DFT results

## Pb2GeSiO8 (P-4m2)
GGA-PBEsol results
formation energy from the elements: -1.24 eV atom⁻¹

## ordered Si0.5Ge0.5O2 (P1, triclinic)
rigid-ion Morse (force field) results
volume: 20.1 Å³ per atom

## B6 Mg2 Ti1 (C2/m, monoclinic)
MACE-MPA-0 (machine-learned potential) results
formation energy from the elements: -0.46 eV atom⁻¹

## C1 In2 O1 (P4/mmm, tetragonal)
GGA-PBE results
cell length a: 3.439 Å
unit cell dimension c: 4.648 Å
mass density: 7.783 g/cm^3
average nearest-neighbor distance ⟨dNN⟩: 2.324 Å
d_min(C–first shell): 2.324 Å
maximum first-shell bond length around carbon: 2.432 Å

## ordered ZnS0.5Se0.5 (R-3m, rhombohedral)
MACE-MPA-0 (machine-learned potential) results
formation energy from the elements: -0.46 eV atom⁻¹

## Ti2CoPtSi2 (P21/m)
GGA-PBEsol results
near-Fermi-level density of states (DOS, window half-width ≈ 0.4 eV): 0.656 states/eV per atom

## Sr2CaTi2O7 (I4mm), +2.25% biaxial strain in the (100) plane
PET-MAD-S 1.6 (machine-learned potential) results
volume: 13.0 Å³ per atom

## Ca1 O3 Ti1 (R3m, rhombohedral)
GGA-PBEsol results
remark: without LO-TO splitting
maximum zone-center phonon frequency (no LO-TO splitting): 631 cm^-1

## Ba2 O6 Sn1 Ti1 (P4/mmm, tetragonal), -2.25% biaxial (110) strain at constant perpendicular cell length
GGA-PBEsol results
average in-plane normal stress (+ tensile, − compressive): -10.21 GPa

## O2 Pb1 S1 Ti1 (P4/mmm, tetragonal), fixed PbHfO2S cell
GGA-PBE results
average nearest-neighbor distance ⟨dNN⟩: 2.342 Å
avg. NN distance at the Ti site (4 neighbors): 2.064 Å

## Ta3NbRu4 (I4/mmm), at 16 GPa
GGA-PBE results
volume: 15.1 Å³ per atom

## Ga1 Li2 Ni3 (R-3m, rhombohedral), +2% biaxial (10-10) strain at constant perpendicular cell length
GGA-PBEsol results
remark: doubtful
strain energy per atom: 7.447 meV per atom

## O8 Si3 Ti1 (R3m, rhombohedral)
r²SCAN results
computed bandgap: 4.73 eV

## Li1 Na1 O6 Ta2 (R3, rhombohedral), -3% uniaxial deformation along [11-20]
PET-OMAD-S (machine-learned potential) results
volume: 11.1 Å³ per atom

## C1 Hf1 N1 Si1 (P4/mmm, tetragonal)
GGA-PBEsol results
volume: 11.0 Å³ per atom

## YCl3, sheet, +1.5% biaxial strain in its plane
r²SCAN results
remark: doubtful
harmonic mean of the directional hole effective masses: 3.219 mₑ

## rocksalt HfN (Fm-3m, cubic)
optB88-vdW results
near-Fermi-level density of states (DOS, window half-width ≈ 0.2 eV): 0.303 states/eV per atom
mean magnitude of the group velocity on the Fermi surface: 10.96 10⁵ m/s

## As1 Ni1 (Cmc21, orthorhombic)
GGA-PBE results
mass density: 7.636 g/cm^3
average nearest-neighbor distance ⟨dNN⟩: 2.427 Å
cell length a: 10.94 Å
cell parameter along the b axis: 6.312 Å
unit cell dimension c: 5.051 Å
closest interatomic contact involving nickel: 2.425 Å
lab value: a = 10.857, b = 6.268, c = 5.034 Å (diffraction, on the paper's own axes); As1 Ni1 (P63/mmc): density = 7.78 g/cm³

## NaCoZr2F11 (C2/m)
PBE+U results
formation energy from the elements: -3.65 eV atom⁻¹

## Co1 Cu1 Mn1 O4 (Cmcm, orthorhombic)
PBE+U results
formation energy from the elements: -1.33 eV atom⁻¹

## Se4 Sn1 Ta1 (P-3m1, trigonal), fixed VSnSe4 cell
PBE+D3(BJ) results
computed bandgap: 0.00 eV

## In3AlO6 (R3), -0.8% biaxial strain in the (0001) plane
LDA results
cell length a: 5.251 Å
unit cell dimension c: 14.04 Å
mass density: 6.946 g/cm^3
average nearest-neighbor distance ⟨dNN⟩: 1.972 Å
d_min(In–first shell): 2.082 Å
maximum first-shell bond length around indium: 2.252 Å

## cubic BaZrO3 (Pm-3m, cubic), +1% uniaxial deformation along [111]
RPBE results
strain energy per atom: 0.992 meV per atom
σ_uniaxial (tensile > 0): 2.063 GPa

## Nb1 O8 Ru3 (Cmmm, orthorhombic)
SCAN results
remark: doubtful: it includes the strain energy of another functional's geometry
formation energy from the elements: -1.62 eV atom⁻¹

## Pd1 Pt1 Sn2 (Pmn21, orthorhombic)
GGA-PBEsol results
mass density: 11.70 g/cm^3
average nearest-neighbor distance ⟨dNN⟩: 2.659 Å
cell length a: 3.955 Å
cell parameter along the b axis: 6.109 Å
unit cell dimension c: 6.330 Å
avg. NN distance at the Pt site (10 neighbors): 2.887 Å

## Ag5 Cu1 Sn6 (P-3m1, trigonal)
PET-OMat-S (machine-learned potential) results
lowest zone-centre optic mode frequency (negative when imaginary): 30.47 cm^-1

## O2 Ti1 (P42/mnm, tetragonal), fixed SnO2 cell
r²SCAN results
B0: 105 GPa
lab value: unstrained O2 Ti1 (rutile, P42/mnm): bulk modulus = 216 GPa (isothermal)

## In3 N1 Sb2 (Immm, orthorhombic)
r2SCAN+D4 results
near-Fermi-level density of states (DOS, window half-width ≈ 0.2 eV): 0.315 states/eV per atom

## S3 Se1 Sn1 W1 (P3m1, trigonal), under biaxial strain of +1% in the (0001) plane
PBE+D3(BJ) results
near-Fermi-level density of states (DOS, window half-width ≈ 0.2 eV): 0.273 states/eV per atom
strain energy per atom: 2.548 meV per atom
average in-plane normal stress (+ tensile, − compressive): 1.577 GPa

## zincblende InSb, +1% [111] uniaxial strain, lateral dimensions fixed
r²SCAN results
strain energy per atom: 0.815 meV per atom
σ_uniaxial (tensile > 0): 0.762 GPa

## Al1 Fe1 La2 O6 (P4/mmm, tetragonal), P = 8 GPa
GGA-PBE results
remark: doubtful
net magnetic moment μ: 0.23 Bohr magnetons per atom

## In2NAs (P3m1)
GGA-PBEsol results
formation energy from the elements: 0.12 eV atom⁻¹